Calculated properties

SrTiO3 (R3m) / GW (G₀W₀@PBE) / calculated minimum direct band gap: 4.243 eV; vs expt.: SrTiO3 (cubic perovskite, Pm-3m): smallest direct gap = 3.77 eV (single crystal, 300 K, spectroscopic ellipsometry)
Sr4As2O (I4/mmm, tetragonal), lattice parameters set to Ba4As2O values / hybrid DFT (HSE06) / calculated minimum direct band gap: 1.436 eV
BaPbSn2O6 (Amm2, orthorhombic), under biaxial strain of +0.8% in the (001) plane / HSE06@PBE / calculated minimum direct band gap: 2.775 eV
Sr2TiZrO6 (P4/mmm) / SCAN / calculated minimum direct band gap: 2.928 eV
W2Mo2SSe7 (P3m1, trigonal) / r2SCAN+rVV10 / calculated minimum direct band gap: 0.920 eV
Ga2AlPAs2 (C2, monoclinic), under biaxial strain of +0.75% in the (001) plane / HSE06@PBE / calculated minimum direct band gap: 1.968 eV
rock salt silver chloride (Fm-3m, cubic), lattice parameters set to AgBr values / PBE+D4 / calculated minimum direct band gap: 2.689 eV; vs expt.: unstrained AgCl (Fm-3m): smallest direct gap = 5.15 eV (single crystal, direct transition at zone centre)
Ca2MgH4P2O10 (P-1), -1% biaxial strain in the (001) plane / vdW-DF-C09 / calculated minimum direct band gap: 5.812 eV
Sr2PdO3 (Immm, orthorhombic) / HSE06@PBE / calculated minimum direct band gap: 2.234 eV
TaNbV2O10 (Pm, monoclinic) / HSEsol / calculated minimum direct band gap: 2.372 eV
2H-silicon, (0001) biaxial strain, ε_∥ = +4.5%, ε_⊥ = 0 / GW (G₀W₀@LDA) / calculated minimum direct band gap: 0.880 eV; vs expt.: unstrained Si (Fd-3m): smallest direct gap = 3.48 eV
Ge3Si3N8 (R3), -1.2% uniaxial strain along [0001] / PBE+D3 / calculated minimum direct band gap: 3.223 eV